Computed values

| Formula | Symmetry | Case | measured | Method | Formation energy [eV/atom] |
|---|---|---|---|---|---|
| GdThTl | P63/mmc | - | - | DFT-PBE | -0.1 |
| DyOs$_4$B$_4$ (dysprosium osmium boride) | P4$_2$/n | - | - | DFT-PBE | -0.4 |
| K2Ti6O12S | C2/m | - | - | r2SCAN+rVV10 | -3.1 |
| Ta$_3$Ni$_2$C$_3$ (tantalum nickel carbide) | I4/mmm | - | - | DFT-r2SCAN | -0.5 |
| EuRhO3 | Pnma | - | - | DFT-PBE | -1.8 |
| Li2ZnCl4 | I-4 | - | - | r2SCANh | -1.8 |
| ThAl$_2$C (thorium aluminum carbide) | P6$_3$/mmc | - | - | DFT-PBE | -0.2 |
| molysite (Cl$_3$Fe) | - | - | formation enthalpy = -1.05 eV/atom (291 K) | r2SCAN+U+rVV10 | -1.1 |
| intermetallic Co$_2$FeAl | Fm-3m | - | Co2FeAl (alloy, Pm-3m): formation enthalpy = -90 kJ/mol (298 K, high-temperature direct synthesis calorimetry) | DFT-PBE | -0.4 |
| KLaCoO$_3$ (potassium lanthanum cobalt oxide) | P4/mmm | - | - | r2SCAN+U | -2.3 |
| CeMo2Fe10 | Immm | - | - | DFT-r2SCAN | 0.1 |
| Sr3Cr2H2O5 | I4/mmm | - | - | DFT-PBE | -1.9 |
| YRu$_2$As$_2$ (yttrium ruthenium arsenide) | I4/mmm | - | - | DFT-r2SCAN | -0.8 |
| Tl$_3$CaBr$_5$ (thallium calcium bromide) | Pnma | non-spin-polarized | - | r2SCAN+rVV10 | -1.3 |
| LiGaSe2 | Pmc21 | - | - | rev-vdW-DF2 | -0.9 |
| KFe2P2 | I4/mmm | no spin | - | r2SCAN+rVV10 | -0.4 |
| BFO | P6$_3$ | - | BFO (phase not stated): formation enthalpy = -2.826 eV/atom (298.15 K, solution calorimetry) | DFT-r2SCAN | -2.7 |
| AgNiF3 | Cmcm | - | - | r2SCAN+U | -1.9 |
| I$_2$NNaSr$_2$ | P-3m1 | - | - | DFT-r2SCAN | -1.3 |
| Ag$_3$VO$_4$ (silver vanadium oxide) | R3c | - | - | DFT-r2SCAN | -1.2 |
| AuClCsLiS | Pnma | - | - | DFT-r2SCAN | -1.3 |
| FrLiMgI$_4$ (francium lithium magnesium iodide) | I222 | - | - | DFT-r2SCAN | -1.4 |
| Cs$_7$LiSi$_8$ (cesium lithium silicide) | Pa-3 | - | - | DFT-r2SCAN | -0.2 |
| BaCoO$_2$ (barium cobalt oxide) | P3$_1$21 | - | - | DFT-r2SCAN | -2.0 |